1. ZnIn2SnO6 in R-3: PET-OMat-S+D3(BJ) (machine-learned potential) elastic modulus C44 49.71 GPa, polycrystalline Poisson's ratio ν (Hill average) 0.311, longitudinal acoustic velocity (polycrystalline average) 5.599 km s⁻¹, transverse elastic wave velocity in the polycrystal 2.934 km s⁻¹, Debye temperature ΘD from the average sound velocity 419.6 K
2. W2Cu3Zn in P4/mmm: DFT (r2SCAN) volume per atom 13.3 A^3/atom
3. NaMoTl2F6 in Fm-3m, +2% biaxial strain in the (111) plane: DFT (r2SCAN) maximum local spin moment 1.971 μB, E(ε) − E(0) 2.582 meV/atom, half-trace of the in-plane stress tensor (compression negative) 1.277 GPa
4. K2TlTaSe4 in I-42m: DFT (PBEsol) ε(0) 12.7
5. MnV2 in I41/amd: DFT (r2SCAN) (remark: doubtful) net magnetic moment μ 0.52 μB per atom
6. LaYNiCu in Amm2: hybrid DFT (HSE06) mean density of states in a window of roughly ±0.2 eV centred on EF 0.689 states/eV per atom
7. HgPbCl6 in R-3: DFT (r2SCAN) (remark: without LO-TO splitting) highest phonon wavenumber at q = 0 (without LO–TO splitting) 265 cm⁻¹
8. Ti2V2C3N in Cmmm: PET-MAD-S 1.6 (machine-learned potential) Hill shear modulus 166.4 GPa, polycrystalline Young's modulus (Hill) 402.5 GPa, polycrystalline Poisson's ratio ν (Hill average) 0.209, longitudinal acoustic velocity (polycrystalline average) 9.162 km s⁻¹, transverse elastic wave velocity in the polycrystal 5.558 km s⁻¹, Debye temperature ΘD from the average sound velocity 862.1 K [expt.: Ti2V2C3N (alloy, Fm-3m): Young's modulus = 450 GPa (sound velocity), Poisson's ratio = 0.2 (sound velocity)]